## rock-salt calcia
rigid-ion Morse (force field) results
remark: without LO-TO splitting
top zone-centre optical mode: 391 cm^-1
experiment: highest zone-centre phonon = 311 cm⁻¹

## tetragonal AgGa₃As₂Se₂ (P-4m2)
BLYP results
remark: without LO-TO splitting
top zone-centre optical mode: 245 cm^-1

## L21 MgNi₂Sb
PBEsol results
remark: without LO-TO splitting
top zone-centre optical mode: 284 cm^-1

## trigonal RbCaSbI₆ (P312), +1.5% biaxial strain in (0001), no Poisson relaxation
r2SCAN results
remark: without LO-TO splitting
top zone-centre optical mode: 178 cm^-1

## tetragonal Ag₂CuSbTe₄ (I-42m)
PBEsol results
remark: without LO-TO splitting
top zone-centre optical mode: 179 cm^-1

## orthorhombic Si₃C (Imm2)
Tersoff (force field) results
remark: without LO-TO splitting
top zone-centre optical mode: 1251 cm^-1

## tetragonal Zr₃C₂N (I4/mmm)
PET-OMAD-S (machine-learned potential) results
remark: without LO-TO splitting
top zone-centre optical mode: 590 cm^-1

## monoclinic InGaBi₂S₂ (Cm), [001], [010] shear strain component = +1.12%
SevenNet-0+D3(BJ) (machine-learned potential) results
remark: without LO-TO splitting
top zone-centre optical mode: 278 cm^-1

## cubic RbTcF₆ (Fm-3m), +3% (110) biaxial strain
PET-OMat-S (machine-learned potential) results
remark: without LO-TO splitting
top zone-centre optical mode: 621 cm^-1

## corundum vanadium trioxide, -1% (11-20) biaxial strain
PET-OMat-S (machine-learned potential) results
remark: doubtful: it relaxed to a cell whose proportions differ from the given one's by over 8%; without LO-TO splitting
top zone-centre optical mode: 666 cm^-1

## reidite (zirconium orthosilicate), +2.4% biaxial strain in (001), no Poisson relaxation
rigid-ion Morse (force field) results
remark: without LO-TO splitting
top zone-centre optical mode: 857 cm^-1
experiment: unstrained ZrSiO4 (I41/a): highest zone-centre phonon = 887 cm⁻¹ (298 K, Raman)

## V3Mo2 (R-3m)
PBEsol results
remark: without LO-TO splitting
top zone-centre optical mode: 277 cm^-1

## tetragonal RhCo₅ (P4/mmm)
PBEsol results
remark: without LO-TO splitting
top zone-centre optical mode: 269 cm^-1

## monoclinic La₄Se₃SCl₄ (Pm)
r2SCAN results
remark: without LO-TO splitting
top zone-centre optical mode: 244 cm^-1

## monoclinic CdSnSiO₅ (C2/c)
HSE06 results
remark: without LO-TO splitting
top zone-centre optical mode: 968 cm^-1

## orthorhombic LaMg (Cmcm)
HSE06 results
remark: doubtful: it relaxed to a cell whose proportions differ from the given one's by over 8%; without LO-TO splitting
top zone-centre optical mode: 236 cm^-1

## InGaTe2 (I4/mcm), -1% uniaxial strain along [100]
BEEF-vdW results
remark: without LO-TO splitting
top zone-centre optical mode: 214 cm^-1

## trigonal RbHgInF₆ (P312), constrained to the RbHgScF₆ lattice
PBEsol results
remark: without LO-TO splitting
top zone-centre optical mode: 460 cm^-1

## orthorhombic MgCd₂Se₃ (Cmc2₁), +2% biaxial strain in (001), no Poisson relaxation
HSE06 results
remark: without LO-TO splitting
top zone-centre optical mode: 260 cm^-1

## tetragonal GaAl₄N₂As₃ (I-4m2), constrained to the GaAl₄N₂P₃ lattice
PBEsol results
remark: without LO-TO splitting
top zone-centre optical mode: 578 cm^-1

## trigonal In₄P₂AsSb (P3m1)
PET-OMat-S (machine-learned potential) results
remark: without LO-TO splitting
top zone-centre optical mode: 294 cm^-1

## rhombohedral BaMgS₂O₈ (R-3), +2.4% (10-10) biaxial strain
PBEsol results
remark: without LO-TO splitting
top zone-centre optical mode: 1133 cm^-1

## monoclinic AlGa₃S₂Se₄ (Cm)
r2SCAN results
remark: without LO-TO splitting
top zone-centre optical mode: 476 cm^-1

## FeCo2Pt (P4/mmm)
EAM (force field) results
remark: without LO-TO splitting
top zone-centre optical mode: 274 cm^-1

## rhombohedral Ge₂Bi₂Se₅ (R3m)
rVV10 results
remark: without LO-TO splitting
top zone-centre optical mode: 195 cm^-1

## hexagonal SrZnGa (P6₃/mmc)
PET-OMat-S (machine-learned potential) results
remark: without LO-TO splitting
top zone-centre optical mode: 165 cm^-1

## monoclinic TlNaCdO₂ (C2/m)
r2SCAN results
remark: without LO-TO splitting
top zone-centre optical mode: 511 cm^-1

## tetragonal Sc₂VZnN (P4/mmm)
PBEsol results
remark: without LO-TO splitting
top zone-centre optical mode: 677 cm^-1

## Ta5Co (C2/m)
PBEsol results
remark: without LO-TO splitting
top zone-centre optical mode: 195 cm^-1

## Sn4Si3C (P3m1), +2.25% biaxial strain in the (0001) plane
PBEsol results
remark: without LO-TO splitting
top zone-centre optical mode: 526 cm^-1

## trigonal SrCa₂N₂ (P-3m1)
SevenNet-0 (machine-learned potential) results
remark: without LO-TO splitting
top zone-centre optical mode: 395 cm^-1

## Pd2AuCu (P4/mmm)
HSE06 results
remark: without LO-TO splitting
top zone-centre optical mode: 206 cm^-1